{"formula": "Bi2SnZn", "sg": "I-42d", "xc": "GGA-PBEsol", "second-order elastic constant C33 [GPa]": 55.37, "second-order elastic constant C44 [GPa]": 21.10, "Hill-averaged Poisson ratio": 0.324, "longitudinal wave velocity of the polycrystalline aggregate [km s⁻¹]": 2.890, "polycrystalline shear wave velocity [km s⁻¹]": 1.474, "elastic-constant Debye temperature TD [K]": 151.5}
{"formula": "AgCo4Nb", "sg": "F-43m", "xc": "optPBE-vdW", "density of electronic states g(E) within roughly 0.2 eV on either side of the Fermi level [states/eV per atom]": 1.456, "electron spin polarization in an energy window around EF [%]": -59.54, "modulus of rigidity (Hill average) [GPa]": 77.91, "aggregate Young's modulus Y (VRH) [GPa]": 204.1, "second-order elastic constant C11 [GPa]": 269.1, "second-order elastic constant C12 [GPa]": 134.0}
{"formula": "defect stannite ZnGa2Se4", "sg": "I-42m", "xc": "GGA-PBEsol", "calculated minimum vertical band gap [eV]": 1.055, "lab value": "band gap 2.32 eV (defective stannite, single crystal, 298 K, optical absorption)"}
{"formula": "Au4In5Mg3", "sg": "P-43m", "xc": "rev-vdW-DF2", "average volume per atom [Å3/atom]": 23}
{"formula": "Br2CaH4S2", "sg": "C2/m", "xc": "B3LYP", "calculated minimum vertical band gap [eV]": 5.654}
{"formula": "N3Ti4", "sg": "Cmmm", "case": "-2.25% strain along [010], no Poisson relaxation", "xc": "HSEsol", "density of electronic states g(E) within roughly 0.2 eV on either side of the Fermi level [states/eV per atom]": 0.361, "E(ε) − E(0) [meV atom⁻¹]": 8.087, "uniaxial normal stress (compression negative) [GPa]": -11.44}
{"formula": "AsPZr2", "sg": "R3m", "xc": "MACE-MPA-0 (machine-learned potential)", "average volume per atom [Å3/atom]": 19}
{"formula": "Co3TaTi4", "sg": "P4/mmm", "xc": "HSE", "wavenumber of the lowest-lying optical phonon at the Brillouin zone centre (negative if imaginary) [cm⁻¹]": 72.45}
{"formula": "dry ice (CO2)", "case": "external pressure of 4 GPa", "xc": "HSE06+D3", "calculated band gap [eV]": 9.0}
{"formula": "AlMgPb2Y", "sg": "P3m1", "xc": "HSE", "enthalpy of formation [eV/atom]": -0.3}
{"formula": "C3Ti2W", "sg": "Cm", "case": "constrained to the WMo2C3 lattice", "xc": "r²SCAN", "remark": "doubtful", "electron-phonon interaction constant lambda": 0.989, "electron mean free path (EMFP) at room temperature [nm]": 1.234}
{"formula": "SnGe5", "sg": "P3m1", "case": "at 6 GPa", "xc": "LDA", "density of electronic states g(E) within roughly 0.2 eV on either side of the Fermi level [states/eV per atom]": 0.044}
{"formula": "KTlS", "sg": "P21/m", "xc": "r²SCAN", "enthalpy of formation [eV/atom]": -0.9}
{"formula": "MgRhZn", "sg": "Pm", "xc": "WC", "density of electronic states g(E) within roughly 0.2 eV on either side of the Fermi level [states/eV per atom]": 0.331}
{"formula": "Lu3NbO7", "sg": "Cmcm", "xc": "HSE", "enthalpy of formation [eV/atom]": -3.4}
{"formula": "InTi5", "sg": "P-6m2", "case": "external pressure of 10 GPa", "xc": "HSE", "calculated band gap [eV]": 0.0}
{"formula": "GaNaO2", "sg": "R-3m", "xc": "HSE", "calculated band gap [eV]": 2.6}
{"formula": "CuMn3N", "sg": "P-4m2", "case": "constrained to the Mn3GaN lattice", "xc": "r²SCAN", "density of electronic states g(E) within roughly 0.4 eV on either side of the Fermi level [states/eV per atom]": 0.526, "frequency of the highest optical mode at Γ in the computed cell [cm⁻¹]": 574.1, "maximum atom-resolved spin moment [Bohr magnetons]": 3.412, "lab value": "unstrained CuMn3N (tetragonal, P4/mmm): ordered moment 1.12 μB (for Mn, Mn III site, approximate)"}
{"formula": "Na2S4SbSc", "sg": "P2/m", "xc": "r²SCAN", "average volume per atom [Å3/atom]": 21}
{"formula": "BeMgSe2", "sg": "I-42d", "xc": "PET-OMAD-S (machine-learned potential)", "modulus of rigidity (Hill average) [GPa]": 26.31, "aggregate Young's modulus Y (VRH) [GPa]": 68.68, "second-order elastic constant C11 [GPa]": 89.24, "second-order elastic constant C12 [GPa]": 46.95, "second-order elastic constant C13 [GPa]": 47.40, "second-order elastic constant C33 [GPa]": 70.70}
{"formula": "Hf2Ru", "sg": "P4/mmm", "xc": "r²SCAN", "remark": "without LO-TO splitting", "highest phonon wavenumber at q = 0 (without LO–TO splitting) [cm⁻¹]": 206}
{"formula": "Al2AsIn4Sb5", "sg": "P3m1", "case": "-2% (0001) biaxial strain", "xc": "HSE", "calculated minimum vertical band gap [eV]": 0.319, "E(ε) − E(0) [meV atom⁻¹]": 9.005, "mean in-plane stress σ∥ (positive = tensile) [GPa]": -2.299}
{"formula": "AlGa2N4Y", "sg": "I-4", "xc": "r²SCAN", "enthalpy of formation [eV/atom]": -1.0}
{"formula": "As8CdMg3", "sg": "C222", "xc": "PET-OMAD-S (machine-learned potential)", "polycrystalline shear wave velocity [km s⁻¹]": 1.801, "elastic-constant Debye temperature TD [K]": 208.5}
{"formula": "Co2FeGa", "sg": "P4/mmm", "xc": "PET-OMat-S (machine-learned potential)", "modulus of rigidity (Hill average) [GPa]": 81.81, "aggregate Young's modulus Y (VRH) [GPa]": 212.9, "second-order elastic constant C11 [GPa]": 311.6, "second-order elastic constant C12 [GPa]": 76.95, "second-order elastic constant C13 [GPa]": 148.8, "second-order elastic constant C33 [GPa]": 232.1}
{"formula": "akimotoite (MgO3Si)", "case": "uniaxial strain ∥ [0001]: +4.5%", "xc": "rigid-ion Morse (force field)", "average volume per atom [Å3/atom]": 10, "lab value": "unstrained MgO3Si (R-3): volume 8.75 Å³/atom (diffraction)"}
{"formula": "O4Sn3Zn", "sg": "Amm2", "case": "-3% (001) biaxial strain, out-of-plane dimension fixed", "xc": "r2SCAN0", "calculated band gap [eV]": 1.9}
{"formula": "H2HfS", "sg": "Pmn2_1", "case": "constrained to the HfSeH2 lattice", "xc": "r²SCAN", "remark": "without LO-TO splitting", "highest phonon wavenumber at q = 0 (without LO–TO splitting) [cm⁻¹]": 1421}
{"formula": "HgZnSSe", "sg": "R3m", "case": "-1.5% biaxial strain in the (0001) plane", "xc": "r²SCAN", "remark": "without LO-TO splitting", "highest phonon wavenumber at q = 0 (without LO–TO splitting) [cm⁻¹]": 299}
{"formula": "In3GaAl2N6", "sg": "P3m1", "case": "+2.4% biaxial strain in the (0001) plane", "xc": "r²SCAN", "wavenumber of the lowest-lying optical phonon at the Brillouin zone centre (negative if imaginary) [cm⁻¹]": 57.83}
{"formula": "CsF6I", "sg": "R-3", "case": "-2% (10-10) biaxial strain", "xc": "GGA-PBEsol", "average volume per atom [Å3/atom]": 19}
{"formula": "TiZrSnSe6", "sg": "R3", "case": "on the lattice of HfZrSnSe6", "xc": "optB86b-vdW", "density of electronic states g(E) within roughly 0.2 eV on either side of the Fermi level [states/eV per atom]": 0.267}